DFT results

Formula; Space group; Case; experiment; Method; Remark; Result
RbPrO2; R-3m; -; -; HSE06 hybrid DFT; -; computed bandgap 0.00 eV
monoclinic Bi2Sb2S3Te3; P2/m; -; -; HSE06+D3(BJ); -; computed bandgap 0.39 eV
orthorhombic Ba-Ir-Ga compound BaIr2Ga5; Immm; +1.5% shear strain between [001] and [100]; -; r2SCAN meta-GGA; -; "density of states N(E) averaged over approximately EF ± 0.2 eV 0.394 states/eV per atom; strain energy 0.373 meV/atom; shearing stress 0.394 GPa"
La4PSe3; I4/mmm; +2.25% biaxial strain in the (001) plane, other dimensions held; -; r2SCAN meta-GGA; -; computed bandgap 0.00 eV
tetragonal In-Ag-Al compound InAg6Al; P4/mmm; -; -; WC; -; density of states N(E) averaged over approximately EF ± 0.2 eV 0.258 states/eV per atom
orthorhombic Cs4Ca4AsPSb2; Aem2; -; -; DFT (PBEsol); -; computed bandgap 1.63 eV
hexagonal HfMoS2Te2; P-6m2; -; -; r2SCAN+rVV10; -; computed bandgap 0.00 eV
tetragonal Ru-Cu-Al compound RuCuAl3; I4mm; -; -; r2SCAN meta-GGA; -; density of states N(E) averaged over approximately EF ± 0.2 eV 0.228 states/eV per atom
monoclinic PNO2F6; C2/m; at 0.5 GPa; -; HSE06+D3; -; computed minimum direct band gap 5.821 eV
tetragonal potassium tungsten oxide (K4WO5); I4; -; -; DFT (PBEsol); -; "shear modulus (VRH average) 11.82 GPa; E_VRH 31.15 GPa; elastic stiffness constant C11 35.46 GPa; elastic stiffness constant C12 24.94 GPa; elastic stiffness constant C13 23.45 GPa"
orthorhombic In2AsSb; Ima2; -; -; PET-OMat-S (machine-learned potential); -; volume per atom 33.1 Å³ per atom
monoclinic LaTlInYSe4; P2/m; on the lattice of LaTlInBiSe4; -; DFT (PBEsol); -; directionally averaged hole effective mass (harmonic mean) 0.258 m0
MgHg3STe3; Pmm2; -; -; DFT-LDA; -; density of states N(E) averaged over approximately EF ± 0.2 eV 0.022 states/eV per atom
cubic Cs2SeI6; Fm-3m; -; -; r2SCAN+D3(BJ)-ATM; doubtful; "average ε∞ 5.858; mean long-wavelength refractive index 2.420"
orthorhombic magnesium copper silver iodide (MgCuAgI4); Ama2; -; -; GFN1-xTB (tight binding); -; CBM effective mass 0.43 m0
rhombohedral InAl4P4Sb; R3m; -; -; HSE06 hybrid DFT; -; computed bandgap 0.90 eV
orthorhombic BaSe2Mo2O11; Cmc2_1; +1.5% biaxial strain in the (010) plane; -; HSE06@PBE; -; computed bandgap 4.21 eV
BaSrMgS2I2; Cmmm; -; -; PET-OMat-S (machine-learned potential); -; heat of formation -1.79 eV atom⁻¹
rhombohedral Tl3SeO3F3; R3m; -; -; r2SCAN meta-GGA; -; CBM effective mass 0.53 m0
monoclinic SbNS2F6; C2/m; at 1 GPa; -; HSE06+D3; -; computed minimum direct band gap 3.576 eV
Fe2Ru9Cu; P4/mmm; -; -; PET-OMat-S (machine-learned potential); -; bulk modulus 237 GPa
orthorhombic Ag-Zn compound AgZn5; Cmmm; +2.4% biaxial strain in the (001) plane; -; PET-OMat-S (machine-learned potential); -; "strain energy 1.486 meV/atom; ⟨σ∥⟩ (tension positive) 0.676 GPa"
Pd3Cu7; C2/m; -; -; MACE-MPA-0 (machine-learned potential); -; heat of formation -0.11 eV atom⁻¹
hexagonal chromium sulfide (CrS); P6_3/mmc; +2.4% biaxial strain in the (0001) plane; unstrained CrS (P63/mmc): volume 14.81 Å³/atom (diffraction); DFT (PBEsol); -; volume per atom 13.7 Å³ per atom